{"formula": "trigonal ordered WSe0.75Te1.25", "sg": "P3m1, no. 156", "xc": "DFT (LDA)", "electron effective mass [m_e]": 0.55}
{"formula": "orthorhombic Ge8SiC", "sg": "Imm2, no. 44", "xc": "r2SCAN+rVV10", "density of states within about 0.2 eV of the Fermi level [states/eV per atom]": 0.053}
{"formula": "Bi3Te2Se", "sg": "P3m1", "case": "-1% biaxial strain in the (0001) plane", "xc": "PBE+D3(BJ)", "energy relative to the unstrained cell [meV/atom]": 1.340, "mean in-plane stress, positive in tension [GPa]": -0.684}
{"formula": "BaZn", "sg": "Pm-3m", "xc": "DFT-PBE", "elastic Debye temperature [K]": 181.2}
{"formula": "ScInN2", "sg": "P4/mmm", "xc": "DFT-PBEsol", "volume [Å³/atom]": 11.9}
{"formula": "4H-SiC", "sg": "P63mc", "xc": "LAK", "volume [Å³/atom]": 10.4, "measured": "SiC (R3m): volume = 10.35 Å³/atom (diffraction)"}
{"formula": "cubic K2CuPCl6", "sg": "Fm-3m, no. 225", "xc": "SevenNet-l3i5 (machine-learned potential)", "remark": "without LO-TO splitting", "highest zone-center phonon [cm-1]": 274}
{"formula": "Hf3Zr2TiN6", "sg": "Cm", "xc": "MACE-MPA-0 (machine-learned potential)", "lowest optical phonon at the zone centre (negative if imaginary) [cm⁻¹]": 90.39}
{"formula": "TiVO4", "sg": "I-4m2", "xc": "DFT-PBE", "lattice constant a [Å]": 3.767, "lattice constant c [Å]": 9.566, "density [g/cm³]": 3.984, "mean distance to the nearest neighbour [Å]": 1.927, "shortest distance from O to its first shell of neighbours [Å]": 1.919, "longest distance from O to its first shell of neighbours [Å]": 2.022}
{"formula": "cubic Ca6ZrO8", "sg": "Fm-3m, no. 225", "xc": "DFT-PBE", "remark": "doubtful", "hole mass (harmonic mean over directions) [m_e]": 1.355}
{"formula": "ψ-Au3In2", "xc": "DFT-PBE", "density of states within about 0.2 eV of the Fermi level [states/eV per atom]": 0.296}
{"formula": "TiTa2NbC4", "sg": "P2/m", "case": "+0.75% biaxial strain in the (001) plane", "xc": "PET-MAD-S 1.6 (machine-learned potential)", "volume [Å³/atom]": 11.0}
{"formula": "trigonal ordered Cd0.25Mg0.75O", "sg": "P3m1, no. 156", "xc": "MACE-MPA-0 (machine-learned potential)", "lowest optical phonon at the zone centre (negative if imaginary) [cm⁻¹]": 60.77}
{"formula": "rhombohedral NiZrO3", "sg": "R3c, no. 161", "xc": "DFT-HSE06", "magnetic moment [μB/atom]": 0.00}
{"formula": "monoclinic Sc2TaNbO8", "sg": "P2, no. 3", "case": "[001] axis strained uniaxially by -0.75%", "xc": "DFT-PBE", "energy relative to the unstrained cell [meV/atom]": 0.432, "uniaxial stress, positive in tension [GPa]": -1.550}
{"formula": "VCuCl2F", "sg": "P2/m", "xc": "DFT (LDA)", "remark": "not the ground state; doubtful: it includes the strain energy of another functional's geometry", "formation energy [eV/atom]": -1.11}
{"formula": "rhombohedral ordered Nb0.5Ta0.5C", "sg": "R-3m, no. 166", "xc": "SevenNet-0 (machine-learned potential)", "volume [Å³/atom]": 11.4}
{"formula": "tetragonal CdIn2SiO6", "sg": "P4/mmm, no. 123", "case": "pressure: 16 GPa", "xc": "DFT-PBE", "lattice constant c [Å]": 7.629, "density [g/cm³]": 6.959, "mean distance to the nearest neighbour [Å]": 1.979, "change in volume [%]": -9.193}
{"formula": "VWC2", "sg": "Pmm2", "xc": "MACE-MPA-0 (machine-learned potential)", "shear modulus (Hill average) [GPa]": 187.5, "Young's modulus (Hill average) [GPa]": 486.1, "Poisson's ratio (Hill average)": 0.296, "longitudinal speed of sound in a polycrystal [km/s]": 7.701, "transverse speed of sound in a polycrystal [km/s]": 4.143, "elastic Debye temperature [K]": 642.7}
{"formula": "orthorhombic ordered Zr0.25Ti0.75O2", "sg": "C222, no. 21", "xc": "DFT-PBE", "volume [Å³/atom]": 12.4}
{"formula": "tetragonal MnPtNi6", "sg": "P4/mmm, no. 123", "xc": "SevenNet-l3i5 (machine-learned potential)", "remark": "without LO-TO splitting", "highest zone-center phonon [cm-1]": 270}
{"formula": "tetragonal TiTaO4", "sg": "P-4m2, no. 115", "case": "pressure: 8 GPa", "xc": "RPBE", "density of states within about 0.2 eV of the Fermi level [states/eV per atom]": 0.673, "spin polarisation near the Fermi level [%]": 85.58, "largest spin moment on one atom [μB]": 0.568}
{"formula": "Cu3Au-type PdCu3", "xc": "DFT-PBE", "volume [Å³/atom]": 13.0, "measured": "volume = 12.56 Å³/atom (diffraction)"}
{"formula": "Ti2SiGe", "sg": "Pmmm", "case": "-1.5% biaxial strain in the (001) plane", "xc": "DFT-PBE", "density of states within about 0.2 eV of the Fermi level [states/eV per atom]": 0.605, "mean in-plane stress, positive in tension [GPa]": -3.387}
{"formula": "trigonal Tl2LiInCl6", "sg": "P-3m1, no. 164", "case": "[0001] axis strained uniaxially by -2%", "xc": "DFT-PBE", "volume [Å³/atom]": 28.3}
{"formula": "InGa3As2Sb2", "sg": "Amm2", "xc": "DFT-PBE", "elastic Debye temperature [K]": 253.5}
{"formula": "MgI2", "case": "free-standing 2D crystal", "xc": "DFT-PBEsol", "lowest optical phonon at the zone centre (negative if imaginary) [cm⁻¹]": 62.82}
{"formula": "TaNbO5", "sg": "C2/m", "xc": "DFT-r2SCAN", "shortest distance from O to its first shell of neighbours [Å]": 1.885, "longest distance from O to its first shell of neighbours [Å]": 2.169}
{"formula": "rhombohedral ordered HgTe0.5S0.5", "sg": "R-3m, no. 166", "xc": "PW91", "computed band gap [eV]": 0.00}
{"formula": "tetragonal BaSrZr2O6", "sg": "P4/mmm, no. 123", "case": "(001) biaxial strain, ε = -4.5%", "xc": "DFT (LDA)", "electron effective mass [m_e]": 0.45}
{"formula": "orthorhombic OsPAs", "sg": "Pmn2_1, no. 31", "case": "pressure: 6 GPa", "xc": "HSEsol", "computed smallest direct gap [eV]": 1.741}
{"formula": "orthorhombic Ge2ZrHfO6", "sg": "Pmm2, no. 25", "xc": "DFT (LDA)", "computed smallest direct gap [eV]": 1.873}